First-principles data

Task: estimate the optB86b-vdW result for monoclinic In4AlGaN6 in Cm (remark: doubtful: it includes the strain energy of another functional's geometry).
Answer: formation enthalpy -0.35 eV per atom

Task: estimate the WC result for a neutral lead-site vacancy (site 2 of 3) in trigonal PbSiC2 in P3m1 (36-atom cell) (remark: doubtful: the moment doesn't fit the electron count, so bands are partly filled on this k-mesh).
Answer: total spin magnetic moment of the cell 2.25 μB and largest single-site spin moment (m_max) 0.574 μB

Task: estimate the LDA result for ScAlN2 in R3m.
Answer: lattice constant a 3.222 Å, c-axis length 16.06 Å, ρ_calc 3.448 g/cc, average distance from each atom to its closest neighbor 1.933 Å and smallest interatomic separation 1.882 Å

Q: What does r2SCAN give for monoclinic Hf3As2 in C2/m?
A: The V/N is 19.4 Å³/atom.

Q: What does PBE+D3(BJ) give for Mo3SnTe8 in Pm?
A: The density of states within about 0.4 eV of the Fermi energy is 0.493 states/eV per atom.

Task: estimate the HSE06 result for a bismuth substitutional on sulfur (site 1 of 6) in monoclinic WMo3S6Se2 in Pm (8.33% Bi).
Answer: calculated width of the largest electronic gap close to EF 0.895 eV and calculated ε(lowest unoccupied) − ε(highest occupied) 0.000 eV

Q: What does rev-vdW-DF2 give for a 2D form of rhombohedral TiCrCl6 in R3 (1 layer)?
A: The cleavage energy Ecl is 0.21 J m⁻².

Task: estimate the PBE result for the (010) orthorhombic PdAg2ZnAl4 surface in Amm2 (5.9 Å film).
Answer: density of states within about 0.2 eV of the Fermi energy 0.282 states/eV per atom

Q: What does PBEsol give for the (100) monoclinic NbWSi4 surface in C2/m (4.0 Å film)?
A: The density of states within about 0.2 eV of the Fermi energy is 0.860 states/eV per atom.

In the lab, Mo (bcc, Im-3m) shows a mean surface energy of 2.2 J/m².
Q: What does PBEsol give for the (111) cubic molybdenum surface in Im-3m (6.3 Å film)?
A: The γ_surf is 3.46 J m⁻².

Task: estimate the PBE result for an antimony substitutional on germanium (site 4 of 6) in monoclinic ordered Sn0.25Si0.25Ge0.5 in Pm (8.33% Sb) (remark: doubtful).
Answer: density of states within about 0.4 eV of the Fermi energy 0.161 states/eV per atom

Q: What does BLYP give for delafossite CuAlO2 in R-3m (under +0.8% of biaxial strain in the (0001) plane)?
A: The calculated width of the largest electronic gap close to EF is 2.087 eV and the calculated ε(lowest unoccupied) − ε(highest occupied) is 2.087 eV.

Q: What does SevenNet-0+D3(BJ) (machine-learned potential) give for GaAlP2 in P3m1?
A: The V/N is 20.2 Å³/atom.

Q: What does PBEsol+D3(BJ) give for post-perovskite sodium magnesium fluoride (remark: doubtful)?
A: The hole eff. mass (directional harmonic avg.) is 2.133 m0.

Q: What does MACE-MPA-0 (machine-learned potential) give for the (001) surface of Ti3CN2 in Immm (18.0 Å film)?
A: The γ_surf is 2.74 J m⁻².

Task: estimate the PBEsol result for the (110) tetragonal NiFe surface in P4/mmm (5.1 Å film).
Answer: magnetic moment 1.75 μB per atom

Task: estimate the PBEsol result for the (001) C54 titanium disilicide surface (8.5 Å film).
Answer: γ_surf 2.14 J m⁻²

In the lab, GaP (F-43m) shows a volume of 20.24 Å³/atom (diffraction).
Q: What does WC give for zincblende gallium phosphide in F-43m?
A: The V/N is 20.6 Å³/atom.

Task: estimate the r2SCAN result for a neutral gallium antisite on the beryllium site in trigonal Be2GaTi3 in P-3m1 (36-atom cell).
Answer: density of states within about 0.4 eV of the Fermi energy 0.661 states/eV per atom

Q: What does MACE-MPA-0 (machine-learned potential) give for hexagonal Ti3Co3Ge2Si in P-62m?
A: The isotropic shear modulus μ (Hill approximation) is 71.06 GPa, the VRH-averaged elastic modulus E is 188.6 GPa, the C11 is 256.6 GPa, the C12 is 119.0 GPa, the C13 is 162.7 GPa and the C33 is 236.4 GPa.

Q: What does r2SCAN give for orthorhombic NaLiBaCa5N2 in Amm2?
A: The calculated VBM–CBM gap is 0.00 eV.

Task: estimate the PBEsol result for the (110) cubic boron phosphide surface (6.4 Å film).
Answer: EA 5.23 eV

Q: What does PBEsol give for the (010) orthorhombic platinum silicide surface in Pnma (10.8 Å film)?
A: The γ_surf is 1.70 J m⁻².

Task: estimate the CHGNet 0.3.0 (machine-learned potential) result for the (11-20) hexagonal manganese bismuth surface in P6_3/mmc (4.1 Å film).
Answer: γ_surf 0.67 J m⁻²

Experimentally, bulk CdS (wurtzite, P63mc) has a band gap of 2.42 eV (at Γ).
Q: What does HSE06@PBE give for the (10-10) surface of wurtzite CdS in P63mc (7.3 Å film)?
A: The calculated minimum direct energy gap is 2.461 eV.

Task: estimate the r2SCAN+SOC result for neutral interstitial nitrogen in rhombohedral WV6N7 in R-3 (28-atom cell, from the pure elements) (remark: doubtful: it includes the strain energy of another functional's geometry).
Answer: E_form 4.02 eV

Q: What does PBEsol give for orthorhombic zirconium disulfide in Pca2_1?
A: The V/N is 19.4 Å³/atom.

As measured, In0.5Ga0.5N (alloy, wurtzite, P63mc) has a band gap of 1.75 eV (film, 295 K, optical absorption).
Task: estimate the RPBE result for monoclinic ordered In0.5Ga0.5N in Cm.
Answer: calculated minimum direct energy gap 0.566 eV

Task: estimate the PBEsol result for the (11-20) trigonal gadolinium oxyselenide surface in P-3m1 (7.7 Å film).
Answer: magnetic moment 2.80 μB per atom

Q: What does LDA give for the (100) tetragonal rhodium dioxide surface in P4_2/mnm (11.2 Å film)?
A: The work function Φ is 6.78 eV.

Q: What does PBEsol+D3(BJ) give for rhombohedral ordered GaSe0.5S0.5 in R3m (remark: doubtful: it includes the strain energy of another functional's geometry)?
A: The formation enthalpy is -0.60 eV per atom.

Q: What does PBEsol give for the (0001) hcp technetium surface in P6_3/mmc (17.6 Å film)?
A: The γ_surf is 2.57 J m⁻².